Calculated properties

Task: estimate the PBE result for Ga₂InPAs₂ (P3m1) (+2% uniaxial strain along [11-20]).
Answer: energy relative to the unstrained cell 2.514 meV/atom and uniaxial stress, positive in tension 1.672 GPa

Q: What does PET-OMAD-S (machine-learned potential) give for SrB₆ (strontium boride) (Pm3̄m) (remark: without LO-TO splitting)?
A: The top optical phonon is 1184 cm-1.

In experiments on GeTe (R3m), the bulk modulus is 36.7 GPa (resonant ultrasound spectroscopy at room temperature).
Task: estimate the PBE result for cubic germanium(II) telluride.
Answer: bulk modulus 48 GPa

Task: estimate the MACE-MPA-0+D3(BJ) (machine-learned potential) result for H₂CdO₂ (P3̄m1).
Answer: lowest optical phonon at the zone centre (negative if imaginary) 225.4 cm⁻¹

Task: estimate the PBEsol result for Ni₃Co₃Mg₂C₂ (P4mm) (remark: doubtful: it includes the strain energy of another functional's geometry).
Answer: energy of formation -0.12 eV/atom

Q: What does r²SCAN+D4 give for AlGaMgSe₄ (I4̄) (remark: without LO-TO splitting)?
A: The top optical phonon is 370 cm-1.

Q: What does PET-MAD-S 1.6 (machine-learned potential) give for GaInP2 (Ima2)?
A: The energy of formation is -0.41 eV/atom.

Task: estimate the GW (G₀W₀@PBE) result for GeSi₃O₈ (C2) (+2.4% biaxial strain in the (001) plane).
Answer: computed band gap 8.14 eV

Q: What does PBEsol give for AuLiSe₂ (C2/c) (remark: doubtful: it includes the strain energy of another functional's geometry)?
A: The energy of formation is -0.40 eV/atom.

In the lab, unstrained LuVO4 (I41/amd) shows a volume of 12.80 Å³/atom (298 K, diffraction).
Q: What does PBE give for zircon-type lutetium vanadate (+3% uniaxial strain along [001])?
A: The volume is 13.3 Å³/atom.

Task: estimate the PBE result for ilmenite cobalt metastannate (R3̄) (on the lattice of MnSnO3).
Answer: net moment 0.00 μB/atom

Q: What does LDA give for Li2TaOsO6 (R3) (-1.2% biaxial strain in the (0001) plane)?
A: The density of states within about 0.2 eV of the Fermi level is 0.524 states/eV per atom, the spin polarisation near the Fermi level is 30.35 % and the largest spin moment on one atom is 1.010 μB.

Q: What does PBEsol give for Ga₂Zn₄O₇ (P6₃/mmc) (-0.75% uniaxial strain along [11-20])?
A: The volume is 11.2 Å³/atom.

Q: What does LDA give for MoWO₆ (Pmm2) (-4.5% biaxial strain in the (001) plane, other dimensions held)?
A: The energy relative to the unstrained cell is 98.62 meV/atom and the mean in-plane stress, positive in tension is -26.59 GPa.

Q: What does PBEsol give for Fe₂SrO₃ (Cmmm)?
A: The density is 5.367 g/cm³, the mean distance to the nearest neighbour is 2.018 Å, the lattice constant a is 3.846 Å, the lattice constant b is 11.45 Å, the lattice constant c is 3.475 Å and the mean distance from the Fe site to its 4 nearest neighbours is 1.914 Å.

Task: estimate the PBEsol result for NbHf₅N₆ (C2/m) (-2% uniaxial strain along [100]).
Answer: lattice constant a 9.798 Å, lattice constant b 4.485 Å, lattice constant c 6.387 Å, density 13.35 g/cm³, mean distance to the nearest neighbour 2.204 Å and shortest distance from N to its first shell of neighbours 2.189 Å

Q: What does PET-OMAD-S+D3(BJ) (machine-learned potential) give for RuZrN₂ (R3̄m) (-2% biaxial strain in the (0001) plane)?
A: The energy relative to the unstrained cell is 15.96 meV/atom and the mean in-plane stress, positive in tension is -13.02 GPa.

Q: What does PET-OMAD-S (machine-learned potential) give for WMoN2 (Pmm2)?
A: The lowest optical phonon at the zone centre (negative if imaginary) is 123.2 cm⁻¹.

Experiment gives unstrained ZnO (wurtzite, P63mc) a hole mass of 0.59 m_e (single value).
Task: estimate the PBEsol result for zinc blende ZnO (-1.5% biaxial strain in the (111) plane).
Answer: hole mass (harmonic mean over directions) 0.352 m_e, energy relative to the unstrained cell 4.212 meV/atom and mean in-plane stress, positive in tension -3.634 GPa

Q: What does LDA give for TiZr₃Si₄ (Pm) (-1% uniaxial strain along [010])?
A: The density of states within about 0.2 eV of the Fermi level is 0.296 states/eV per atom.

Experimentally, NbP (non-centrosymmetric body-centred tetragonal (NbAs type), I41md) has a highest zone-centre phonon of 389.2 cm⁻¹ (single crystal, 300 K, polarized micro-Raman).
Q: What does PET-OMAD-S (machine-learned potential) give for NbP (niobium monophosphide) (P6̄m2) (remark: without LO-TO splitting)?
A: The top optical phonon is 364 cm-1.

Task: estimate the PBE result for Sc5In2N7 (I4/mmm).
Answer: energy of formation -1.24 eV/atom

Task: estimate the PET-OMAD-S+D3(BJ) (machine-learned potential) result for CdZn3O4 (P3m1) (+3% uniaxial strain along [0001]) (remark: without LO-TO splitting).
Answer: top optical phonon 583 cm-1

Q: What does LDA give for HfPbO₂S (P4/mmm) (at 6 GPa)?
A: The volume is 15.9 Å³/atom.